{"compound": "Rb2GdScO4", "space_group": "Pc", "method": "HSE06", "theoretical least direct gap [eV]": 4.54, "theoretical band gap with spin-orbit coupling [eV]": 4.48}
{"compound": "La2ZnSiN4", "space_group": "I-4", "method": "HSE06", "theoretical least direct gap [eV]": 3.21, "theoretical band gap with spin-orbit coupling [eV]": 2.98, "density [g/cm³]": 6.39, "energy above competing phases [meV/atom]": 172}
{"compound": "BaGa4O7", "space_group": "No. 149", "method": "HSE06", "theoretical least direct gap [eV]": 4.97}
{"compound": "orthorhombic O4SnW", "method": "HSE06", "theoretical least direct gap [eV]": 2.15, "experiment": "O4SnW (β, P213): band gap 2.7 eV (approximate)"}
{"compound": "Al2Ca3F12", "space_group": "No. 230", "method": "HSE06", "theoretical least direct gap [eV]": 10.09}
{"compound": "Ba2Ca2Fe5LaO13", "space_group": "No. 46", "method": "r²SCAN+U", "theoretical least direct gap [eV]": 1.77}
{"compound": "Al2GeO5", "space_group": "No. 58", "method": "HSE06", "theoretical least direct gap [eV]": 5.70, "theoretical band gap with spin-orbit coupling [eV]": 5.70}
{"compound": "CaLi2O2", "space_group": "No. 164", "method": "HSE06", "theoretical least direct gap [eV]": 6.65}
{"compound": "MgCdSn2As4", "space_group": "I-4", "method": "HSE06", "theoretical least direct gap [eV]": 0.78, "theoretical band gap with spin-orbit coupling [eV]": 0.69}
{"compound": "β-AlBaF5", "method": "HSE06", "theoretical least direct gap [eV]": 9.67}
{"compound": "Cu(NO3)2", "space_group": "I41/a", "method": "r²SCAN+U+rVV10", "theoretical least direct gap [eV]": 2.52}
{"compound": "AlCu2GaO4", "space_group": "No. 12", "method": "HSE06", "theoretical least direct gap [eV]": 3.15, "theoretical band gap with spin-orbit coupling [eV]": 2.93, "experiment": "CuAl0.5Ga0.5O2 (alloy, R-3m): band gap 2.84 eV (optical absorption)"}
{"compound": "H2MgO4Ru", "space_group": "No. 176", "method": "HSE06", "theoretical least direct gap [eV]": 1.74}
{"compound": "CoCu11O16RbSr3", "space_group": "No. 8", "method": "HSE06", "theoretical least direct gap [eV]": 2.20, "density [g/cm³]": 4.98, "energy above competing phases [meV/atom]": 26}
{"compound": "La3O12ThV4", "space_group": "No. 6", "method": "r²SCAN", "theoretical least direct gap [eV]": 0.22}
{"compound": "SrCu2TiS4", "space_group": "P3121", "method": "HSE06", "theoretical least direct gap [eV]": 2.32, "theoretical band gap with spin-orbit coupling [eV]": 2.25, "density [g/cm³]": 3.80, "energy above competing phases [meV/atom]": 25}
{"compound": "O5V4", "space_group": "No. 87", "method": "HSE06", "theoretical least direct gap [eV]": 1.69, "density [g/cm³]": 5.24, "energy above competing phases [meV/atom]": 15}
{"compound": "Ba2Sr2CuAsS3", "space_group": "P63/mmc", "method": "HSE06", "theoretical least direct gap [eV]": 1.65, "theoretical band gap with spin-orbit coupling [eV]": 0.81}
{"compound": "BiISe", "space_group": "No. 150", "method": "rev-vdW-DF2", "theoretical least direct gap [eV]": 1.15, "experiment": "BiISe (Pnma): smallest direct gap 1.39 eV (film, room-temperature photoluminescence peak)"}
{"compound": "Be2HgTe3", "space_group": "No. 31", "method": "HSE06", "theoretical least direct gap [eV]": 1.57, "theoretical band gap with spin-orbit coupling [eV]": 1.43}
{"compound": "FI3Zn2", "space_group": "No. 36", "method": "HSE06", "theoretical least direct gap [eV]": 3.03, "theoretical band gap with spin-orbit coupling [eV]": 2.99, "density [g/cm³]": 3.83, "energy above competing phases [meV/atom]": 79}
{"compound": "BaO7Te2", "space_group": "No. 19", "method": "HSE06", "theoretical least direct gap [eV]": 3.15}
{"compound": "As2GeS2Zn3", "space_group": "No. 115", "method": "r²SCAN", "theoretical least direct gap [eV]": 0.66}
{"compound": "BSe3W", "space_group": "No. 160", "method": "HSE06", "theoretical least direct gap [eV]": 2.13, "theoretical band gap with spin-orbit coupling [eV]": 1.56}